| Compound | Space group | Case | Functional | Remark | Result | measured |
|---|---|---|---|---|---|---|
| quartz (silica) | P3221, #154 | P incorporated on the O sublattice, charge state +1, total spin 1, approximate point group C1 | DD-PBE0 on HSE06 geometries | such values missed their lab check; the ground state is unsure; not corrected for spin contamination | DSS 10368 MHz; unsigned ZFS E value (electron spin dipolar term only) 282 MHz | - |
| amorphous Ga-Zn oxide (Ga:Zn = 1:5) | - | Zn atom (neighbours O at 1.83, 1.91 and 2.09 Å; nearest metal Ga at 2.79 Å; 1.91 Å from the defect) at an O vacancy (charge +1; the missing O was bonded to 1 Ga and 3 Zn; nearest metals Ga at 1.7 Å, Zn at 1.9 Å, Zn at 2.5 Å, Zn at 2.7 Å and Ga at 3.2 Å) | HSE06 on r2SCAN geometries | not checked against measurements; a learned potential made the glass; the isotropic part lacks core polarization; this form is never the stable one in HSE06 | isotropic ⁶⁷Zn hyperfine coupling constant 32.9 MHz; ⁶⁷Zn hyperfine tensor eigenvalue closest to zero 23.7 MHz; intermediate-magnitude principal value of the ⁶⁷Zn hyperfine tensor 29.7 MHz; ⁶⁷Zn hyperfine principal value (largest in magnitude) 45.3 MHz | - |
| dissociative attachment process e + NbCl3 → Cl⁻ + NbCl2 in the gas phase | - | - | B2GP-PLYP-D3(BJ)//ωB97X-D3(BJ) | not checked against measurements | thermodynamic threshold (T = 0 K) 0.80 eV | - |
| O(2×2)/Ru(0001) surface with hcp-site O at 1/4 ML coverage | - | surface O atom (bonded to 3 Ru, and to Mo of the adsorbate; 0.3 Å above the adsorbate-free surface's top heavy atom) beside intact adsorbed MoO2Cl2, adsorbed at an areal density of 0.99/nm² | r2SCAN on r2SCAN+rVV10 geometries | at best metastable, as a reacted form is lower | ground-state partial charge on O from Bader analysis -1.02 e; atoms-in-molecules (AIM) charge on O with the core vacancy present and its charge counted -0.72 e | - |
| gas-phase dissociative electron attachment e⁻ + Ir(EtCp)(C2H4)2 → Ir(EtCp)(C2H4)⁻ + C2H4 | - | - | r2SCAN-D4//ωB97X-D3(BJ) | not checked against measurements | thermodynamic threshold (T = 0 K) 1.29 eV | - |
| YPt2Sn | P63/mmc, #194 | structure optimized with r2SCAN | HSE06 | - | (ρ₀λ)_a, constant mean free path 12.0 ×10⁻¹⁶ Ω m²; product of bulk resistivity and electron mean free path for current along c, with constant mean free path 28.7 ×10⁻¹⁶ Ω m²; product of bulk resistivity and electron mean free path ρ0λ (constant λ, conductivity averaged over directions) 14.9 ×10⁻¹⁶ Ω m² | - |
| the gas-phase ligand exchange IrF6 + BCl3 → IrClF5 + BCl2F | - | - | transition-state theory with Eckart tunneling on PBE0-D3(BJ)//ωB97X-D3(BJ) | not checked against measurements; strong spin-orbit coupling is left out | common logarithm of the high-pressure limiting rate coefficient in cm³ molecule⁻¹ s⁻¹ at 100 °C -25.9; common logarithm of the high-pressure limiting rate coefficient in cm³ molecule⁻¹ s⁻¹ at 200 °C -23.3; common logarithm of the high-pressure limiting rate coefficient in cm³ molecule⁻¹ s⁻¹ at 300 °C -21.6; common logarithm of the high-pressure limiting rate coefficient in cm³ molecule⁻¹ s⁻¹ at 400 °C -20.4 | - |
| indium gallium oxide (amorphous, 1 In per 1 Ga) | - | O atom (bonded to 3 In and 1 Ga; 3.54 Å from the defect) at interstitial H (charge -1; as H on metal; nearest metals Ga at 1.6 Å, Ga at 2.0 Å, Ga at 2.8 Å, In at 3.2 Å and In at 3.2 Å) | HSE06 on r2SCAN geometries | such values missed their lab check; a learned potential made the glass; usually not the lowest form at this charge | C_Q (e²qQ/h) of ¹⁷O -2.54 MHz | - |
| SrTiO3 perovskite | - | (110) film at +0.5% biaxial strain, space group Cc, pseudocubic axes a ≤ b, single domain at 0 K and fixed strain | PBEsol | the same calculation in r2SCAN+rVV10 missed its lab check; a very soft mode makes the permittivity uncertain normal to the film; functionals disagree over twofold along one direction; functionals disagree on how polar it is; the cell is polar, so this may be a frozen ferroelectric's response; omits the quantum motion that keeps real SrTiO3 non-polar | average static permittivity ⟨εs⟩ 220; static k value in the film thickness direction 214; zero-frequency relative permittivity along a 255; static relative permittivity along the b axis 261; static dielectric constant along c 146 | - |
| Mg adatom on suspended graphene with a double vacancy in which 4 of the edge carbons are substituted by O | - | at the transition state for crossing the sheet | r2SCAN+rVV10 | the top is a crossing of two electronic states | out-of-plane distance from the center plane of the sheet 0.59 Å; Mg Bader charge 1.78 e; atomic moment of magnesium by Hirshfeld analysis 0.00 μ_B; total magnetisation 0 μ_B; r_min(Mg–O) 1.96 Å; sheet deformation energy 0.64 eV | - |
| amorphous multicomponent oxide with In, Ga and Zn cations in a mole ratio of 1:3:2 | - | Zn atom (bonded to 4 O; 3.54 Å from the defect) at an O vacancy (charge 0; the missing O was bonded to 1 In, 1 Ga and 2 Zn; nearest metals Ga at 1.5 Å, Zn at 1.5 Å, Zn at 2.3 Å, In at 2.7 Å and Ga at 3.4 Å) | r2SCAN | not checked against measurements; a learned potential made the glass; with the core hole its sign may differ | initial-state contribution to the Zn 1s binding energy shift from the average over Zn atoms in the defect-free film -0.06 eV; initial-state Zn 1s core-level binding energy shift relative to the same atom in the defect-free structure -0.06 eV | - |
| the aqueous cleavage of the Si-O bond of Si(OH)2-O in the ring Si(OH)2O(SiH2O)4 (a cluster model of SiO2) by acid hydrolysis with H3O⁺ | - | 3 further explicit waters, etchant at 1 mol/L, associative path | ωB97M-V/C-PCM//B3LYP-D4 | this method missed its lab check; probably too high, as the hydronium must stay beside the bond | relative free energy of the product complex (PC) at 25 °C, with the sum of the isolated reactants set to zero 61.6 kJ/mol | - |
| polar orthorhombic (Pca21) ZrO2 with Al on 6.25% of the cation sites and compensating vacancies on 1.56% of the O sites | - | (111) film at +1% biaxial strain, one quasi-random Zr30Al2O63 cell, uniform polarization reversal with oxygen crossing the cation planes, through Pbcm | r2SCAN+rVV10 | not checked against measurements | barrier height for polarization switching 142.1 meV per formula unit; relative energy of the reversed state (initial state = 0, dopants not redistributed) 17.9 meV per formula unit; half of the polarisation reversal 2P_s along the c-axis 75.2 μC/cm²; out-of-plane component of the spontaneous polarization (Ps) 43.3 μC/cm² | - |
| θ-Al2O3 | C2/m | vacancy of Al, charge +1, spin 1, on the Al site with 4 O at a mean 1.77 Å, about C1 symmetry, nucleus: O with 4 Al at 1.81 to 2.03 Å, 2.65 Å from the atom with the most spin | HSE06 | the state is in doubt | p-projected spin magnetization within the atom's PAW sphere 0.024 electrons | - |
| unimolecular decomposition of the free OsO3F cation to O + OsO2F⁺ | - | - | ωB97M-V//ωB97X-D3(BJ) | not checked against measurements; unsure, as CCSD(T) disagrees | dissociation energy at 0 K 4.12 eV | - |
| transition state for H diffusion into Ir(100) | - | 1.7 hydrogen atoms nm⁻², on the path linking the energetically preferred shallow (≤ 2.15 Å) and deeper (2.15–4.3 Å) subsurface positions | rev-vdW-DF2 | the real surface reconstructs, unlike this one | signed vertical distance of H above the clean slab's top atoms -2.48 Å; nearest H–Ir separation 1.69 Å; Bader charge of the hydrogen atom -0.10 e | - |
| a-Si3N4 with 4.3 NH2/nm² and 4.3 NH/nm² | - | bis(ethylcyclopentadienyl)ruthenium adsorbed on a full inhibitor layer of methanesulfonic acid (bound by MeSO3H + NH2* → CH3SO3* + NH3; 3.4 per nm²), cell footprint 1.16 nm², gas pressure set to 10 Pa | transition-state theory on ωB97M-V//r2SCAN+rVV10 | not checked against measurements; one patch of a glass that a learned potential made; the slab has a lower form; with estimated vibrations | base-10 logarithm of the equilibrium fractional coverage of the intact adsorbate at 250 °C, without reactions -6.6 | - |
| cubic aluminum antimonide | - | Te incorporated on the Sb sublattice, defects of charge +1 at 1 × 10²⁰ cm⁻³, no scattering by free electrons or holes | PBEsol (partly with r2SCAN force constants) + T-matrix and Boltzmann transport | the same calculation in r2SCAN missed its lab check on dopants that give free carriers; the defect's scattering is probably a little low | phonon thermal conductivity degradation (T = 300 K) 7.9 %; extra thermal resistivity at T = 300 K 2.1 m K/kW | - |
| missing oxygen atom in a low-density amorphous InGaZnO4 network of 5.53 g/cm³ | - | sample #1, 168 atoms | HSE06 + transition-state theory with r2SCAN prefactors | a learned potential made the glass; not checked against measurements | log10 of the defect diffusion coefficient in cm²/s at 100 °C, with the Fermi level at the CBM and trapping at charge 0 -21.0; log10 of the defect diffusion coefficient in cm²/s at 200 °C, with the Fermi level at the CBM and trapping at charge 0 -16.9; log10 of the defect diffusion coefficient in cm²/s at 300 °C, with the Fermi level at the CBM and trapping at charge 0 -14.2; log10 of the defect diffusion coefficient in cm²/s at 400 °C, with the Fermi level at the CBM and trapping at charge 0 -12.4 | - |
| NbBr5 | Pnma | - | rev-vdW-DF2 | - | cell volume per atom 31.3 Å3/atom | NbBr5 (P-1): volume = 30.28 Å³/atom (215 K, diffraction) |
| wurtzite gallium nitride | - | Ta incorporated on the Ga sublattice, charge +2, atom: Ga with 4 N at 1.92 to 2.03 Å, 3.3 Å from the defect | r2SCAN | - | ground-state q_Bader(Ga) 1.62 e; shift in the QTAIM atomic charge of Ga from its value in the defect-free crystal 0.01 e | - |
| 180° domain wall on the (100) plane of Pca2_1 ZrO2 | - | with the tetragonal pattern reversed and the polar layers in register, at +2% biaxial strain across the polar axis | r2SCAN+rVV10 | not checked against measurements | theoretical Eg (of a single domain, on the supercell's k-mesh) 4.40 eV; theoretical Eg (with the walls, on the supercell's k-mesh) 4.03 eV; VBM shift relative to a single domain 0.25 eV; CBO relative to a single domain -0.12 eV | - |
| amorphous In-Ga-Zn oxide (In:Ga:Zn = 3:1:2) | - | Zn atom (bonded to 4 O; 2.43 Å from the defect) at an O vacancy (charge 0; the missing O was bonded to 1 In, 1 Ga and 2 Zn; nearest metals Ga at 1.7 Å, In at 1.9 Å, Zn at 2.4 Å, Zn at 2.9 Å and Zn at 2.9 Å) | r2SCAN | not checked against measurements; a learned potential made the glass; includes a lasting rearrangement of the glass; with the core hole its sign may differ | initial-state contribution to the Zn 1s binding energy shift from the average over Zn atoms in the defect-free film 0.41 eV; initial-state Zn 1s core-level binding energy shift relative to the same atom in the defect-free structure 0.26 eV | - |
| Ge monovacancy in free-standing puckered GeSe monolayer | - | - | r2SCAN+rVV10 | one charge is never the lowest in HSE06 (negative U); an unsure charge correction; such values missed their lab check | ε(2-/-) − Ev 1.13 eV; Ec − ε(2-/-) 0.47 eV; (-1/-2) transition level referenced to vacuum -3.85 eV | - |